Simulation summary

Q: What does CHGNet 0.3.0 (machine-learned potential) give for In2AlAs2Sb [Imm2]?
A: The cell volume per atom is 29.5 Å^3/atom.

Task: estimate the PET-OMat-S (machine-learned potential) result for KLaSiS4 [P21/m] (+2.4% biaxial strain in the (001) plane).
Answer: cell volume per atom 27.7 Å^3/atom

Q: What does CHGNet 0.3.0 (machine-learned potential) give for ZrHfCN [Cm] (+2% biaxial strain in the (010) plane)?
A: The cell volume per atom is 12.6 Å^3/atom.

Experimentally, Sb (Pm-3m) has a volume of 31.55 Å³/atom (diffraction).
Q: What does DFT-LDA give for simple cubic Sb?
A: The cell volume per atom is 27.9 Å^3/atom.

Q: What does AM05+U give for ordered HgSe0.4Te0.6 [I-4m2]?
A: The cell volume per atom is 32.7 Å^3/atom.

Q: What does PBE+U give for Co5CrO8 [R-3m]?
A: The cell volume per atom is 9.9 Å^3/atom.

Task: estimate the CHGNet 0.3.0 (machine-learned potential) result for WRuIr2 [Pmm2] (+2% uniaxial strain along [001]).
Answer: cell volume per atom 14.8 Å^3/atom

Task: estimate the DFT (PBEsol) result for TaGeSi [I4mm] (+2% uniaxial strain along [110]).
Answer: cell volume per atom 15.4 Å^3/atom

Task: estimate the DFT (PBEsol) result for Ge4S5TeSe2 [Cm].
Answer: cell volume per atom 20.8 Å^3/atom

Q: What does CHGNet 0.3.0 (machine-learned potential) give for ordered Ga0.5Al0.5P [P-4m2] (+0.75% uniaxial strain along [100])?
A: The cell volume per atom is 20.9 Å^3/atom.

Task: estimate the DFT (PBEsol) result for Fe3CoB4 [C222].
Answer: cell volume per atom 7.8 Å^3/atom

Q: What does DFT (PBEsol) give for RbKNb2O6 [P4/mmm] (+1.6% uniaxial strain along [001])?
A: The cell volume per atom is 13.0 Å^3/atom.

When unstrained PbTiO3 (P4mm) is measured, the volume is 12.68 Å³/atom (298 K, diffraction).
Task: estimate the DFT (PBE) result for tetragonal PbTiO3 [P4mm] (-2.25% uniaxial strain along [001]).
Answer: cell volume per atom 13.9 Å^3/atom

Task: estimate the MACE-MPA-0 (machine-learned potential) result for K2MnPI [Ima2] (+3% biaxial strain in the (100) plane) (remark: not the ground state).
Answer: cell volume per atom 34.5 Å^3/atom

Task: estimate the SevenNet-0 (machine-learned potential) result for RuPdNi2Ge4 [Pm].
Answer: cell volume per atom 14.8 Å^3/atom

In the lab, AlTaO4 (C2/m) shows a volume of 11.73 Å³/atom (diffraction).
Q: What does PET-OMat-S (machine-learned potential) give for AlTaO4 [Cmc21]?
A: The cell volume per atom is 12.2 Å^3/atom.

Q: What does DFT (PBEsol) give for ordered Mg0.5Zn0.5O [P3m1] (-1.5% biaxial strain in the (0001) plane)?
A: The cell volume per atom is 11.7 Å^3/atom.

Q: What does r2SCAN meta-GGA give for HfMo2TiO8 [P2/m] (+1% uniaxial strain along [001])?
A: The cell volume per atom is 11.5 Å^3/atom.

Q: What does DFT (PBE) give for Cd5Sn [R32]?
A: The cell volume per atom is 23.7 Å^3/atom.

Q: What does DFT (PBE) give for Pt2BeGe [Fm-3m]?
A: The cell volume per atom is 13.9 Å^3/atom.

Q: What does rigid-ion Morse (force field) give for Li4Zr2SiGeO10 [P-4m2]?
A: The cell volume per atom is 11.2 Å^3/atom.

Q: What does MACE-MPA-0+D3(BJ) (machine-learned potential) give for NaLiTaNbO6 [R3] (+2.4% uniaxial strain along [0001])?
A: The cell volume per atom is 12.3 Å^3/atom.

Measurements on unstrained ZnS (8-layer polytype, P63mc) find a volume of 19.71 Å³/atom (diffraction).
Q: What does DFT (PBE) give for 8H-ZnS (+3% uniaxial strain along [0001])?
A: The cell volume per atom is 20.5 Å^3/atom.

Task: estimate the r2SCAN meta-GGA result for Ag4Cu5Sn2Sb [Cm] (-4.5% biaxial strain in the (001) plane).
Answer: cell volume per atom 16.2 Å^3/atom